How well do first-principles methods describe barytocalcite BaCa(CO3)2?

Volume
- lab: 13.32 Å³/atom (diffraction)
- calculated, MACE-MPA-0 (machine-learned potential): 13.94 Å³/atom
- calculated, PBE: 13.86 Å³/atom
- calculated, MACE-MPA-0+D3(BJ) (machine-learned potential): 13.5 Å³/atom
- calculated, PBEsol: 13.13 Å³/atom
- calculated, r2SCAN: 13.34 Å³/atom
- calculated, r2SCAN+rVV10: 13.08 Å³/atom
- calculated, HSE06: 13.54 Å³/atom

Highest zone-center phonon (calculated without LO-TO splitting)
- lab: 1511 cm⁻¹ (295 K, Raman scattering)
- calculated, r2SCAN: 1524 cm⁻¹

Density
- lab: 3.72 g/cm³ (barytocalcite, X-ray density, X-ray cell)
- calculated, HSE06: 3.647 g/cm³
- calculated, PBE: 3.56 g/cm³
- calculated, r2SCAN+rVV10: 3.78 g/cm³
- calculated, r2SCAN: 3.7 g/cm³

Bulk modulus
- lab: 57 GPa (barytocalcite, monoclinic, single crystal, 300 K, high-pressure single-crystal and powder XRD)
- calculated, r2SCAN: 63 GPa
- calculated, r2SCAN+rVV10: 67 GPa